First-principles data

Formula & Symmetry & System & Functional & Remark & Bulk modulus [GPa] & experiment \\
\hline
PdCoSi2 & P4/mmm & - & MACE-MPA-0 (machine-learned potential) & doubtful: it relaxed to a cell whose proportions differ from the given one's by over 8% & 246 & - \\
Au$_3$Zn & Pm$\bar{3}$m & - & GGA-PBEsol & - & 159 & - \\
ordered Cd$_{0.5}$Zn$_{0.5}$S$_{0.75}$Te$_{0.25}$ & P3m1 & - & GGA-PBE & - & 51 & - \\
tantalum monoxide (TaO) & Pm$\bar{3}$m & - & GGA-PBEsol & - & 284 & - \\
Fe$_2$Co$_3$Ni$_3$ & P$\bar{4}$m2 & - & EAM (force field) & - & 160 & - \\
niobium metal (Nb) & Im$\bar{3}$m & - & GGA-PBEsol & - & 187 & bulk modulus 170.3 GPa (bcc) \\
ScGa2AlO6 & R-3 & R-3 order with 100% unlike pairs & GGA-PBE & - & 194 & - \\
rock salt yttrium monoselenide & - & - & PW91 & - & 80 & bulk modulus 82 GPa (powder, high-pressure energy-dispersive XRD) \\
ZrTaNb2N4 & P-6m2 & - & PET-MAD-S 1.6 (machine-learned potential) & - & 241 & - \\
cubic CsPbCl3 & Pm-3m & - & PET-OMat-S (machine-learned potential) & - & 22 & bulk modulus 20.5 GPa (cubic perovskite, single crystal, 323 K, adiabatic, Hill average from single-crystal elastic constants, ultrasonic pulse) \\
ordered In$_{0.2}$Ga$_{0.8}$Sb & I$\bar{4}$m2 & - & PET-OMAD-S+D3(BJ) (machine-learned potential) & - & 52 & - \\
GaAlBSb$_3$ & C222$_1$ & - & MACE-MPA-0 (machine-learned potential) & - & 59 & - \\
wurtzite Si$_{0.5}$Ge$_{0.5}$ & - & - & GGA-PBEsol & - & 81 & - \\
YGaN$_2$ & P4/mmm & at 3 GPa & PET-OMAD-S (machine-learned potential) & - & 180 & - \\
Mn$_6$IrPt & P$\bar{6}$m2 & - & GGA-PBE & - & 281 & - \\
ordered LiIn$_{0.5}$Al$_{0.5}$Se$_2$ & I$\bar{4}$ & - & PET-MAD-S 1.6 (machine-learned potential) & - & 36 & - \\
Mn2CoNi & P4/mmm & - & PET-OMat-S (machine-learned potential) & - & 168 & - \\
ordered HgS$_{0.4}$Se$_{0.6}$ & I$\bar{4}$m2 & - & GGA-PBE & - & 45 & - \\
MnCu$_2$ & Pnma & - & SevenNet-0 (machine-learned potential) & doubtful: it relaxed to a cell whose proportions differ from the given one's by over 8% & 82 & - \\
ordered Mg$_{0.5}$Zn$_{0.5}$SiO$_3$ & R3 & - & rigid-ion Morse (force field) & - & 194 & - \\
ordered HgS$_{0.5}$Te$_{0.5}$ & P3m1 & - & GGA-PBEsol & - & 48 & - \\
ordered LuIn$_{1.5}$Al$_{1.5}$ & Pmm2 & - & PET-OMAD-S (machine-learned potential) & - & 69 & - \\
ZrSnS$_4$ & Imma & - & MACE-MPA-0 (machine-learned potential) & - & 40 & - \\
CeY & R$\bar{3}$m & - & PET-OMat-S (machine-learned potential) & - & 33 & - \\